With r2SCAN+D3(BJ), we obtain for Sc2InAuO6 (scandium indium gold oxide) in P-1 (remark: doubtful: it includes the strain energy of another functional's geometry) a formation energy from the elements of -2.45 eV per atom. With WC, we obtain for BGa3P4 in Pmm2 (remark: doubtful: it includes the strain energy of another functional's geometry) a formation energy from the elements of -0.27 eV per atom. Calculations on C4NbSiZr2 in P3m1 with DFT-PBEsol yield a formation energy from the elements of -0.01 eV per atom. With SCAN+rVV10, we obtain for Sr2PbS3 (strontium lead sulfide) in P-3m1 a formation energy from the elements of -1.88 eV per atom. With DFT (r2SCAN), we obtain for ZnSnF6 (zinc tin fluoride) in R-3 a formation energy from the elements of -2.32 eV per atom. Calculations on Sn2Pt2S4TeSe3 in Cm with rev-vdW-DF2 (remark: doubtful: it includes the strain energy of another functional's geometry) yield a formation energy from the elements of -0.38 eV per atom. With N12, we obtain for SrHfO3 in Cmcm (remark: doubtful: it includes the strain energy of another functional's geometry) a formation energy from the elements of -3.23 eV per atom. Measurements on SrHfO3 (Pnma) find a formation enthalpy of -1784 kJ/mol (298 K, Kubaschewski's thermochemical tables). Calculations on Pb3CdS2Se2 in R3m with hybrid DFT (HSE06) yield a formation energy from the elements of -0.58 eV per atom. With optPBE-vdW, we obtain for the Ti-Mo-Ni compound TiMoNi in Fmmm (remark: doubtful: it includes the strain energy of another functional's geometry) a formation energy from the elements of -0.18 eV per atom. With PET-OMat-S (machine-learned potential), we obtain for HgSnS2 (mercury tin sulfide) in P4/mmm (remark: doubtful: it includes the strain energy of another functional's geometry) a formation energy from the elements of -0.20 eV per atom. With DFT (r2SCAN), we obtain for ordered Cd0.5Zn0.5Rh in Fm-3m a formation energy from the elements of -0.21 eV per atom. Calculations on Pb2Se6Te in C2/m with OFR2 (remark: doubtful: it includes the strain energy of another functional's geometry) yield a formation energy from the elements of -0.17 eV per atom. Calculations on NbWO4 (niobium tungsten oxide) in Cmmm with OFR2 yield a formation energy from the elements of -2.27 eV per atom. With PET-MAD-S 1.6 (machine-learned potential), we obtain for BAlPSb in R3m a formation energy from the elements of -0.17 eV per atom. With hybrid DFT (HSE06), we obtain for ordered Mg0.25Hg0.75Se0.5Te0.5 in Cmm2 a formation energy from the elements of -0.51 eV per atom. Calculations on Y2S2Te in P-3m1 with hybrid DFT (HSE06) yield a formation energy from the elements of -2.11 eV per atom.